Within GLLB-SC, CaAl₂ZrO₆ (I4̄2m, No. 121) (at a pressure of 5 GPa) is found to have a theoretical direct band gap of 5.418 eV.
Within HSE06, a nanosheet of Ti₂N₂FBr (biaxial in-plane strain ε = +1%) is found to have a theoretical band gap E_g of 1.59 eV.
Measurements on CdS (P63mc) find a volume of 25.12 Å³/atom (diffraction). wurtzite CdS (P6₃mc, No. 186) was studied in PBEsol, where its mean atomic volume equals 24.9 Å³/atom.
Mg₃CdZn₂O₆ (Cm, No. 8) (-2% biaxial strain parallel to (001)) was studied in PBE0@PBE, where its theoretical direct band gap equals 3.651 eV.
Within PBEsol, MnP-type NiSi (Pnma) (at 5 GPa) is found to have a maximum first-shell Si–neighbour separation r_max of 2.635 Å and a dilatation ΔV/V of -2.561 %.
FeCd₁₃ (C2/m, No. 12) (+1.5% uniaxial deformation along [010]) was studied in PBEsol, where its average DOS within approximately ±0.4 eV of the Fermi level equals 0.398 states/eV per atom, its spin polarisation near the Fermi level equals -21.93 %, its largest on-site spin moment equals 2.167 μ_B and its applied uniaxial stress (σ > 0 for tension) equals 0.212 GPa.
Within PBE+D3(BJ), Mo4S3Te5 (Pm) (+1.5% biaxial strain in the (001) plane) is found to have a cell parameter a of 5.856 Å, a unit cell dimension b of 3.404 Å, a cell parameter along the c axis of 13.43 Å, a crystal density of 6.941 g/cm³, an avg. NN distance r_NN of 2.537 Å and a shortest Mo–neighbor distance in the first coordination shell of 2.394 Å.
LiPbN (P4₂/mmc, No. 131) was studied in PBE, where its elastic stiffness constant C33 equals 110.6 GPa and its elastic stiffness constant C44 equals 4.47 GPa.
Within PBE, YVZr₂ (P3m1, No. 156) (fixed YHfZr₂ cell) is found to have an avg. NN distance r_NN of 3.029 Å and a mean V-site bond distance (CN = 12) of 3.107 Å.
Within PBEsol, LaYRu₄P₄ (C2/m, No. 12) (remark: doubtful: it includes the strain energy of another functional's geometry) is found to have a ΔH_f of -1.07 eV/atom.
ordered In₀.₅Ga₀.₅ (C2/m, No. 12) was studied in revPBE, where its ΔH_f equals 0.04 eV/atom.
Within SevenNet-l3i5+D3(BJ) (machine-learned potential), ordered Si₂.₇₅Ge₀.₂₅N₄ (P1, No. 1) is found to have a bulk modulus K of 219 GPa.